With r2SCAN meta-GGA, we obtain for trigonal silver strontium oxide Ag2SrO2 (#164) (on the lattice of Na2SrO2) a bulk modulus B_0 of 123 GPa.

With r2SCAN meta-GGA, we obtain for Fe2PtPdNi2 (P4/mmm) a lattice parameter a of 2.663 Å, a c-axis lattice parameter of 10.78 Å, a ρ_calc of 11.53 g/cm³ and an average distance from each atom to its closest neighbor of 2.547 Å.

When Sb2O3 (Pccn) is measured, the highest zone-centre phonon is 683 cm⁻¹ (by Raman scattering). With GGA-PBEsol, we obtain for β-Sb2O3 (remark: without LO-TO splitting) an ω_max(Γ) of 660 1/cm.

Calculations on monoclinic Li4Ba2SrCaP4 (#12) (-0.75% uniaxial strain along [100]) with r2SCAN meta-GGA yield a direction-averaged hole mass m_h (harmonic mean) of 0.289 m0.

Calculations on TlHgF3 (Pm-3m) with GGA-PBEsol yield an electron band mass of 0.58 m0.

Calculations on tetragonal ScRhGeAl4 (#123) with PBEsol+DMFT yield a max. long-lived d moment (PM state) of 0.000 μ_B, a maximum equal-time d-shell moment of 1.088 μ_B and a quasiparticle mass enhancement factor m*/m_b of 1.008.

With DFT-LDA, we obtain for MnAgCuAl (F-43m) (+1% biaxial strain in the (001) plane) an electronic density of states near the Fermi level (within about 0.2 eV) of 0.348 states/eV per atom, a mean carrier speed at the Fermi energy of 7.432 10⁵ m/s, a spin polarization P close to the Fermi level of -5.55 %, a max. atomic spin moment m_s of 3.329 μ_B, an E_MCA (positive: easy axis, negative: easy plane) of 0.002 meV atom⁻¹ and a MAE density (easy axis if positive) of 0.022 MJ/m³.

Calculations on hexagonal intermetallic MoPt3Co2 (#187) with r2SCAN meta-GGA yield an average volume per atom of 14.1 Å³/atom.

With LDA+U, we obtain for defect chalcopyrite CoGa2S4 (spins up-up-down) a max. atomic spin moment m_s of 2.376 μ_B and an energy referenced to the solution from a parallel initial spin alignment of -3.132 meV per Co atom.

With r2SCAN meta-GGA, we obtain for monoclinic barium indium oxide Ba2In2O5 (#12) an E_f of -2.29 eV atom⁻¹.

With r2SCAN meta-GGA, we obtain for trigonal intermetallic La6Co2Mn (#162) a Voigt–Reuss–Hill shear modulus of 6.34 GPa, an isotropic Young's modulus in the Voigt–Reuss–Hill (VRH) scheme of 17.56 GPa, a stiffness matrix element C11 of 49.49 GPa, a stiffness matrix element C12 of 29.27 GPa, a stiffness matrix element C13 of 15.48 GPa and a stiffness matrix element C33 of 26.91 GPa.

With r2SCAN meta-GGA, we obtain for Ba5V5O14 (P-3m1) an average volume per atom of 14.5 Å³/atom.